crystal; space group; system; method; remark; result; measured
CaSeO4; Cmcm; -; MACE-MPA-0 (machine-learned potential); without LO-TO splitting; maximum zone-center phonon frequency (no LO-TO splitting) 839 1/cm; -
MgV3Mn4O12; No. 148; -; PBE+U; -; mean atomic volume 10.6 Å^3/atom; -
GeSi3; No. 156; -; LDA; -; compression modulus 91 GPa; -
wurtzite mercury(II) selenide; No. 186; -; PBEsol; doubtful; "single-crystal elastic constant C44 11.54 GPa; Hill-averaged Poisson ratio 0.379; longitudinal wave velocity of the polycrystalline aggregate 2.934 km/s; transverse wave speed cT in a polycrystalline solid 1.295 km/s; θD^el 141.6 K"; HgSe (F-43m): Poisson's ratio = 0.361 (isotropic average of measured elastic constants), Debye temperature = 151 K
Tl2ClBr; No. 38; -; PBE; -; formation enthalpy -0.96 eV/atom; -
CuBiO2; No. 71; -0.75% isotropic strain within the (010) plane; HSE06; -; computed smallest valence-to-conduction band gap at the same k-point 1.707 eV; -
Fe3Co2Pd2; R3m; -3.6% uniaxial strain along [0001], other dimensions held; EAM (force field); -; "total energy per atom referenced to zero strain 14.79 meV per atom; axial stress under uniaxial loading (tensile positive) -10.91 GPa"; -
GeSi7; No. 215; -2.4% isotropic strain within the (001) plane; HSE06; -; computed band gap 0.92 eV; -
Ge5Si2C; P3m1; +1.5% uniaxial strain along [11-20]; MACE-MPA-0 (machine-learned potential); -; "total energy per atom referenced to zero strain 1.364 meV per atom; axial stress under uniaxial loading (tensile positive) 1.486 GPa"; -
SiWO5; No. 6; +1.5% isotropic strain within the (001) plane; PBE; doubtful; mh* (harmonic average over directions) 3.733 m_e; -
zirconium disulphide (ZrS2); -; freestanding sheet, +1% equibiaxial in-plane strain; PBE; -; computed smallest valence-to-conduction band gap at the same k-point 1.699 eV; -
cobalt monosilicide (CoSi); No. 62; -; PBE; -; mean atomic volume 11.7 Å^3/atom; -
W2CoB2; No. 71; P = 6 GPa; PBE; -; DOS near EF (about ±0.2 eV) 0.468 states/eV per atom; -
MoSiC2; P63mc; -; PET-OMat-S (machine-learned potential); without LO-TO splitting; maximum zone-center phonon frequency (no LO-TO splitting) 781 1/cm; -
SnSSe; -; sheet; PBE; doubtful; valence band maximum below the vacuum level 6.07 eV; -
orthorhombic tridymite (silicon(IV) oxide); No. 20; -; PBEsol; -; computed band gap 5.58 eV; SiO2 (hexagonal, P3121): band gap = 8.9 eV (direct)